First-principles data

compound & space group & case & theory & remark & result & measured \\
\hline
Ca2HgF6 & Immm & +2.4% biaxial strain in the (001) plane, other dimensions held & r2SCAN & - & min. optical phonon freq. at Γ (imag. as negative) 86.70 cm-1; orientationally averaged electronic relative permittivity ε_r,∞ 2.508; isotropically averaged refractive index n(λ → ∞) 1.584 & - \\
HfZrTi2Si2 & Cm & - & PBEsol & - & longitudinal wave velocity of the polycrystalline aggregate 6.287 km/s; transverse wave speed c_T in a polycrystalline solid 3.763 km/s; Θ_D (elastic) 483.2 K & - \\
ScGaN2 & R-3m & - & LDA & - & E_f -1.32 eV/atom & - \\
KAgTl2O2 & Cm & on the lattice of KNaTl2O2 & HSE06 & - & calculated energy band gap 1.26 eV & - \\
Pt2 Rh2 Ti1 V3 & Fmmm, orthorhombic & - & MACE-MPA-0 (machine-learned potential) & - & transverse wave speed c_T in a polycrystalline solid 2.847 km/s; Θ_D (elastic) 390.2 K & - \\
Al1 Au1 Ti1 & P6̄m2, hexagonal & - & r2SCAN & - & mean atomic volume 16.5 A^3/atom & - \\
Ga2 La1 Ni2 Sc1 & P3̄m1, trigonal & - & HISS+SOC & - & calculated energy band gap 0.00 eV & - \\
Ag1 Au2 Y1 & I4/mmm, tetragonal & - & PBEsol & - & bulk modulus B 110 GPa & - \\
Ag1 Au1 Cs3 I1 & I4/mmm, tetragonal & - & MACE-MPA-0+D3(BJ) (machine-learned potential) & - & transverse wave speed c_T in a polycrystalline solid 1.146 km/s; Θ_D (elastic) 109.0 K & - \\
Ca2 F3 H3 O3 Zn1 & Cm, monoclinic & - & r2SCAN & - & orientationally averaged electronic relative permittivity ε_r,∞ 2.302; isotropically averaged refractive index n(λ → ∞) 1.517 & - \\
LaYO2Te & I4mm & - & PBEsol & doubtful & lattice thermal conductivity parallel to c (300 K) 3.263 W/mK; extraordinary minus ordinary refractive index -0.308 & - \\
Lu4Pd3PtP4 & Fmm2 & - & SevenNet-0 (machine-learned potential) & - & E_f -1.24 eV/atom & - \\
Ga2 La1 Mg1 Ni2 & P3̄m1, trigonal & - & HSEsol & - & DOS within ~0.2 eV of E_F 0.446 states/eV per atom; Hill shear modulus 40.41 GPa; VRH-averaged elastic modulus E 105.6 GPa; stiffness matrix element C11 174.3 GPa; stiffness matrix element C12 65.83 GPa; stiffness matrix element C13 49.94 GPa & - \\
InAl3Sb2P2 & P3m1 & - & LDA & - & mean atomic volume 25.2 A^3/atom & - \\
Bi1 Ge1 Y1 & Cmcm, orthorhombic & - & SevenNet-l3i5 (machine-learned potential) & - & E_f -0.59 eV/atom & - \\
antiperovskite Fe₃PdN & - & - & SCAN & - & mean atomic volume 11.3 A^3/atom & - \\
Cd2 Mg1 Se2 Te2 Zn1 & Cm, monoclinic & - & r2SCAN & - & electron effective mass 0.13 m_e & - \\
Al4 As1 In2 Sb5 & P3m1, trigonal & - & PBEsol & - & stiffness matrix element C44 23.16 GPa; VRH Poisson's ratio 0.286; empirical Vickers hardness estimate 3.859 GPa; longitudinal wave velocity of the polycrystalline aggregate 4.238 km/s; transverse wave speed c_T in a polycrystalline solid 2.322 km/s; Θ_D (elastic) 248.6 K & - \\
Br5 Ca2 I1 K2 & P1, triclinic & - & PBEsol & - & low-frequency dielectric constant 5.9 & - \\
As1 Bi2 In4 P1 & I4̄, tetragonal & - & r2SCAN & - & mass density 6.324 g/cm³; mean NN distance 2.676 Å; a 6.392 Å; cell parameter along the c axis 12.64 Å; average bond length from As to its 4 closest atoms 2.665 Å; average bond length from P to its 4 closest atoms 2.588 Å & - \\
V4W & R-3m & - & MS-PBEl & - & DOS within ~0.2 eV of E_F 1.443 states/eV per atom & - \\
Ca1 In2 O4 & P2₁/m, monoclinic & - & DD-r²SCANH & - & calculated energy band gap 4.71 eV & Ca1 In2 O4 (Pnma): band gap = 3.2 eV (powder, approximate, RuO2-loaded photocatalyst) \\
Ca1 O6 Ta2 & P4/mmm, tetragonal & - & SevenNet-l3i5 (machine-learned potential) & - & mean atomic volume 13.8 A^3/atom & Ca1 O6 Ta2 (Pnma): volume = 12.41 Å³/atom (diffraction) \\
In1 O8 Sc1 W2 & P3̄m1, trigonal & - & PET-MAD-S 1.6 (machine-learned potential) & - & bulk modulus B 36 GPa & - \\